Simulation summary

| Compound | Space group | System | Theory | Remark | Result | observed |
|---|---|---|---|---|---|---|
| N1 S3 Y4 | Cmmm | - | r2SCAN | - | electron-phonon coupling strength λ 0.412; electronic mean free path ℓ at 300 K 5.905 nm | - |
| CuIn2 intermetallic | Fm-3m | - | r2SCAN | - | electron-phonon coupling strength λ 0.327; electronic mean free path ℓ at 300 K 19.39 nm | - |
| C1 Mo4 N2 Si1 | Pmm2 | - | r2SCAN | - | electron-phonon coupling strength λ 0.523; electronic mean free path ℓ at 300 K 4.718 nm | - |
| trigonal BaSi2 | P-3m1 | -0.8% strain applied along the [11-20] axis | r2SCAN | - | electron-phonon coupling strength λ 0.345; electronic mean free path ℓ at 300 K 9.209 nm | - |
| BaSrAlGe (barium strontium aluminum germanide) | Amm2 | - | PBEsol | doubtful | electron-phonon coupling strength λ 0.335; electronic mean free path ℓ at 300 K 3.780 nm | - |
| Mg2NbPd3 intermetallic | P4/mmm | - | PBEsol | doubtful | electron-phonon coupling strength λ 0.366 | - |
| Ag4Sn | C2/m | - | r2SCAN | - | electron-phonon coupling strength λ 0.342; electronic mean free path ℓ at 300 K 14.38 nm | - |
| PtPd6Ag intermetallic | Fm-3m | constrained to the PtPd6Cu lattice | r2SCAN | - | electron-phonon coupling strength λ 0.291; electronic mean free path ℓ at 300 K 8.366 nm | - |
| ordered PdIn0.5Al0.5 | Fm-3m | - | r2SCAN | - | electron-phonon coupling strength λ 0.554; electronic mean free path ℓ at 300 K 11.44 nm | - |
| YTiAl4 intermetallic | F-43m | - | r2SCAN | - | electron-phonon coupling strength λ 0.110; electronic mean free path ℓ at 300 K 15.02 nm | - |
| ordered Hf0.5Ti0.5B2 | Pmmm | - | r2SCAN | - | electron-phonon coupling strength λ 0.120; electronic mean free path ℓ at 300 K 38.31 nm | - |
| PtCoO2 (platinum cobalt oxide) | R-3m | [1-100]–[11-20] shear strain: +1.5% | r2SCAN | - | electron-phonon coupling strength λ 0.066; electronic mean free path ℓ at 300 K 65.46 nm | - |
| ordered Hf0.5Zr0.5Zn | P4/mmm | - | r2SCAN | - | electron-phonon coupling strength λ 0.092; electronic mean free path ℓ at 300 K 20.98 nm | - |
| Heusler YPd2Sn | - | at 2.5 GPa | PBEsol | doubtful | electron-phonon coupling strength λ 1.364 | YPd2Sn (Fm-3m) at ambient pressure: electron–phonon coupling constant = 0.7 (polycrystal, by McMillan's formula, inverted McMillan formula from Tc and the Debye temperature) |
| TiSn2 intermetallic | Fddd | - | PBEsol | - | electron-phonon coupling strength λ 0.228; electronic mean free path ℓ at 300 K 11.01 nm | - |
| CaAgZnAl2 intermetallic | Imm2 | constrained to the SrAgZnAl2 lattice | PBEsol | - | electron-phonon coupling strength λ 0.527; electronic mean free path ℓ at 300 K 6.952 nm | - |